LAK gives Ce2TeS (P4/mmm) (+1% biaxial strain in the (100) plane) a net magnetic moment μ of 0.62 μ_B/atom.
DFT-PBEsol gives Sr3Ga (Fm-3m) (remark: without LO-TO splitting) a highest-frequency Γ mode without LO–TO splitting of 118 cm^-1.
DFT (r2SCAN) predicts that α-rhombohedral B (ε_[1-100] = -0.75%, uniaxial) has a mean transverse strain ε_trans of 0.117 %.
r²SCAN+D4 predicts that cubic ZnS has a structural energy difference relative to the R3m form of -1.12 meV per atom.
HSE06@PBE gives NaNbO3 (R3c) a calculated band gap E_g of 4.57 eV. In the lab, NaNbO3 (Pbcm) shows a band gap of 3.4 eV (approximate typical value).
DFT-PBE predicts that BiSbSe3 (Cc) (-2% biaxial strain parallel to (100)) has an electron effective mass m* of 0.25 m_e.
DFT (r2SCAN) predicts that calcite-type InBO3 (R-3c) (-3% biaxial strain in the (10-10) plane) has a length of lattice vector c of 15.05 angstrom, a crystallographic density D_x of 5.670 g/cm^3, a ⟨d_NN⟩ of 1.523 angstrom, a minimum first-shell coordination distance d_min of O of 1.369 angstrom, a maximum first-shell bond length around oxygen of 1.376 angstrom and a strain perpendicular to the (10-10) plane of 2.609 %. In the lab, unstrained InBO3 (calcite type, R-3c) shows a = 4.823, c = 15.456 Å.
SevenNet-l3i5 (machine-learned potential) predicts that PdNi6In5 (Imm2) has an atomic volume of 17.0 Å³ per atom.
DFT (r2SCAN) gives TiSnSe4 (Imma) a formation energy from the elements of -0.80 eV/atom.
PW91 gives BeY2As2Te (P-6m2) a formation energy from the elements of -0.86 eV/atom.
PBE+D3(BJ) gives BeBrCl (Pbam) (ε_[001] = -3%, uniaxial) a hole effective mass m_h* harmonically averaged over directions of 2.366 m_e, a strain energy of 3.879 meV per atom and a tension-positive uniaxial stress of -1.601 GPa.
RPBE predicts that Tl3PBr6 (Fm-3m) (1 GPa) has a calculated band gap E_g of 0.40 eV.
Stillinger-Weber (force field) predicts that Hg6S5Se (P3m1) (remark: without LO-TO splitting) has a highest-frequency Γ mode without LO–TO splitting of 347 cm^-1.
DFT (r2SCAN) gives Li2FeTe2 (P-4m2) (antiferromagnetic order between adjacent (001) planes) a net magnetic moment μ of 0.00 μ_B/atom.
Stillinger-Weber (force field) gives wurtzite GaN (-1% biaxial strain parallel to (0001)) an atomic volume of 11.3 Å³ per atom. In the lab, unstrained GaN (P63mc) shows a volume of 11.52 Å³/atom (diffraction).
PET-OMAD-S (machine-learned potential) gives B2 MgLi an aggregate compressional wave velocity V_P of 5.907 km/s, a transverse sound velocity v_t of the polycrystalline aggregate of 3.425 km/s and a Debye temperature from elastic constants of 418.3 K.